DFT results

TaW2N3 (R32) (biaxial ε∥ = +2%, (0001) plane) was studied in r²SCAN, where its atomic volume equals 10.7 Å³ per atom.

Within DFT-LDA, Zr2Se3Te (Cm) (biaxial ε∥ = +1%, (100) plane) is found to have an atomic volume of 25.6 Å³ per atom.

Hf3Zr3C2N2 (Pm) (biaxial ε∥ = -0.8%, (010) plane) was studied in PET-OMAD-S (machine-learned potential), where its atomic volume equals 14.2 Å³ per atom.

Within MACE-MPA-0 (machine-learned potential), SrAg4CaO4 (C2) is found to have an atomic volume of 18.4 Å³ per atom.

Ti3Co3GeSi2 (P-6) (under uniaxial strain of +2.4% in the [1-100] direction) was studied in PET-OMat-S (machine-learned potential), where its atomic volume equals 13.3 Å³ per atom.

GeSn2SSe2 (P3m1) was studied in r²SCAN+rVV10, where its atomic volume equals 24.9 Å³ per atom.

MgZn4O5 (R3m) (at 20 GPa) was studied in MACE-MPA-0+D3(BJ) (machine-learned potential), where its atomic volume equals 10.8 Å³ per atom.

Mo2Ni (P-3m1) was studied in DFT-LDA, where its atomic volume equals 13.5 Å³ per atom.

Within MACE-MPA-0 (machine-learned potential), Au4Cu2Pd3In3 (P3m1) is found to have an atomic volume of 20.1 Å³ per atom.

hcp Rh (P63/mmc) was studied in GGA-PBE, where its atomic volume equals 14.2 Å³ per atom. In experiments on Rh (Fm-3m), the volume is 13.75 Å³/atom (diffraction).

RhCu5Al2 (R-3m) was studied in rev-vdW-DF2, where its atomic volume equals 12.8 Å³ per atom.

MnFeSe2 (P-4m2) was studied in DFT-LDA (remark: doubtful), where its atomic volume equals 17.1 Å³ per atom.

WMoSe2Te2 (P-6m2) (+1.5% biaxial strain in the (0001) plane) was studied in PBE+D3(BJ), where its atomic volume equals 22.4 Å³ per atom.

Within PBE+U, Mn3FeCr2O8 (R-3m) is found to have an atomic volume of 11.6 Å³ per atom.

Pd3Cd3Sb2 (Pm) was studied in PET-OMAD-S (machine-learned potential), where its atomic volume equals 19.2 Å³ per atom.

RuAsP (Pmn2_1) was studied in PET-MAD-S 1.6+D3(BJ) (machine-learned potential), where its atomic volume equals 15.5 Å³ per atom.

Within GGA-PBE, GaBO2S (Ima2) is found to have an atomic volume of 14.1 Å³ per atom.

TaIrTe4 (Pmn21) (-1% biaxial strain in the (001) plane) was studied in PBE+D3(BJ), where its atomic volume equals 25.0 Å³ per atom.

GeSc4Te7 (P-3m1) was studied in rev-vdW-DF2, where its atomic volume equals 29.2 Å³ per atom.

hexagonal diamond Si (P63/mmc) was studied in EDIP (force field), where its atomic volume equals 20.0 Å³ per atom. In the lab, Si (Fd-3m) shows a volume of 20.02 Å³/atom (diffraction).

Within GGA-PBEsol, Hf2Zr3Ti2N7 (C2/m) (under uniaxial strain of -1% in the [001] direction) is found to have an atomic volume of 11.0 Å³ per atom.

Within GGA-PBE, MgSeO (R3) is found to have an atomic volume of 15.2 Å³ per atom.

Within GGA-PBEsol, ScBi2FeO6 (R3) (under uniaxial strain of +2.4% in the [0001] direction) is found to have an atomic volume of 13.1 Å³ per atom.

FeCo3 (Pmm2) was studied in EAM (force field), where its atomic volume equals 11.2 Å³ per atom.

21R-SiC (biaxial ε∥ = -1%, (0001) plane) was studied in EDIP (force field), where its atomic volume equals 10.2 Å³ per atom. As measured, unstrained SiC (P3m1) has a volume of 10.35 Å³/atom (diffraction).

Within DFT-LDA, Pb4SSe2Te (Pmmm) is found to have an atomic volume of 27.6 Å³ per atom.

Li4TiO4 (Cmcm) (under uniaxial strain of -1% in the [001] direction) was studied in rigid-ion Morse (force field), where its atomic volume equals 10.1 Å³ per atom.

Li3Ag (Fm-3m) was studied in GGA-PBEsol, where its atomic volume equals 16.4 Å³ per atom.

Within DFT-LDA, Y6SiC2Pb (P4/mmm) is found to have an atomic volume of 21.6 Å³ per atom.

Within GGA-PBE, Tm4Ni2C5 (Pmm2) is found to have an atomic volume of 13.6 Å³ per atom.

CuGaSe2 (Pmn2_1) (biaxial ε∥ = +1%, (100) plane) was studied in PET-MAD-S 1.6 (machine-learned potential), where its atomic volume equals 22.3 Å³ per atom. In experiments on unstrained CuGaSe2 (I-42d), the volume is 21.76 Å³/atom (293 K, diffraction).

Sn2GeSi (P-4m2) (at 1.5 GPa) was studied in PET-MAD-S 1.6 (machine-learned potential), where its atomic volume equals 27.4 Å³ per atom.